Computed values

IrCs2FCl5(100) (#107), 7.1 Å thick by HSE03 → theoretical electronic band gap 1.34 eV
Zn3HfMg2, (101) film, t_film ≈ 12 Å, surface ∥ parent {310}_cubic by HSE12+SOC → theoretical electronic band gap 0.00 eV
Zn2CaP2(10-11) (#164), 6.1 Å thick by r2SCAN → ionization energy 5.04 eV [expt.: Zn2CaP2 (P-3m1): ionisation energy 5 eV (powder, photoelectron yield spectroscopy)]
PdRaO3 (#186), neutral vacancy on the Pd sublattice, 30-atom host supercell by HSE06 → theoretical largest Eg near the Fermi energy 1.726 eV, theoretical energy separation between the highest filled and lowest empty states 0.000 eV, total magnetic moment per cell 4 μB, maximum site-projected spin moment 0.496 μB
Bi2CaLi2Na2(11-20) (#166), 12.3 Å thick by HSE12 → electron affinity 2.96 eV
SnMnFe2N (#123), Fe-site Cu, 1 out of 12 by HSE06 (remark: doubtful: the cell isn't fully relaxed) → density of states within about 0.4 eV of the Fermi energy 0.340 states/eV per atom, spin polarization P close to the Fermi level 6.22 %, total magnetic moment per cell 56.28 μB, maximum site-projected spin moment 3.818 μB
PtMgO3 (#161), Mg-site Zn, 1 out of 8 by HSE06 → theoretical largest Eg near the Fermi energy 2.677 eV, theoretical energy separation between the highest filled and lowest empty states 2.677 eV
LuH2O2Cl (#11) by HSE06 → theoretical lowest direct band-gap energy E_dir 6.408 eV
Sn2FeBa3O9 (#164) by PBEsol → heat of formation -2.21 eV/atom
FeLa2LiO6 (#148), Fe-site Br, 1 out of 4 by vdW-DF-C09 (remark: not the ground state; doubtful: it includes the strain energy of another functional's geometry) → substitutional energy 6.06 eV
Al9Ag2Ti (#123) by LDA → density of states within about 0.4 eV of the Fermi energy 0.412 states/eV per atom
Sn2Ni4Sr(101) (#140), 10.9 Å thick by PBEsol → work function 3.75 eV
Pt2CoIrLa6 (#146), neutral interstitial Pt, 30-atom supercell, elemental reference states by SG4 (remark: doubtful: it includes the strain energy of another functional's geometry) → formation enthalpy -1.79 eV
monoclinic yttrium orthoniobate, Nb-site Li, 1 out of 8 by r2SCAN → total magnetic moment per cell 4 μB, maximum site-projected spin moment 0.783 μB
Li2InGaSe4 (I-4), neutral In vacancy, 40-atom cell by HLE17 → total magnetic moment per cell 1 μB, maximum site-projected spin moment 0.437 μB
Ga2Mg5Ba (#71), neutral vacancy on the Ba sublattice, 32-atom host supercell by r2SCAN → density of states within about 0.4 eV of the Fermi energy 0.410 states/eV per atom
Fe6AlGe (P-6m2), neutral Ge-on-Fe antisite (site 2 of 2), 24-atom cell, from the pure elements by r2SCAN → formation enthalpy 0.86 eV
Ga2In3AsSb4 (#5), Ga-site Cd (site 2 of 2), 1 out of 6 by r2SCAN → lattice parameter a 6.296 Å, unit-cell edge length b 31.74 Å, c-axis lattice parameter 4.465 Å, mean distance between the dopant and its 4 nearest neighbours 2.788 Å, ΔV/V (per-atom volumes) 0.843 %
ordered Mg0.2Cd0.8Se(010) (#8), 6.4 Å thick by PBEsol → theoretical lowest direct band-gap energy E_dir 1.686 eV
Ga5AlCu2Fe4 (#139) by PBEsol → density of states within about 0.4 eV of the Fermi energy 0.847 states/eV per atom, spin polarization P close to the Fermi level -33.95 %, maximum site-projected spin moment 0.446 μB, Fe2CuAl3–Fe2CuGa3 mixing energy (P4/mmm endmembers as reference) -1.105 meV/atom
dilithium disulfide (#69) by MACE-MPA-0 (machine-learned potential) (remark: doubtful: it relaxed to a cell whose proportions differ from the given one's by over 8%) → average volume per atom 21.0 Å³/atom
PtPdSe2O6 (#2) by rev-vdW-DF2 → harmonic mean of the directional hole effective masses 2.418 m0, shear modulus (VRH average) 14.18 GPa, polycrystalline Young's modulus (Hill) 36.69 GPa, highest phonon frequency at q = 0 for the cell used in the calculation 731.5 cm^-1, ν (Hill average) 0.294
InNiCoHf (#216) by r2SCAN+rVV10 → density of states within about 0.4 eV of the Fermi energy 0.291 states/eV per atom, spin polarization P close to the Fermi level 28.23 %, maximum site-projected spin moment 1.568 μB
ScIn2N3 (Immm) by LDA (remark: doubtful: it includes the strain energy of another functional's geometry) → heat of formation -0.74 eV/atom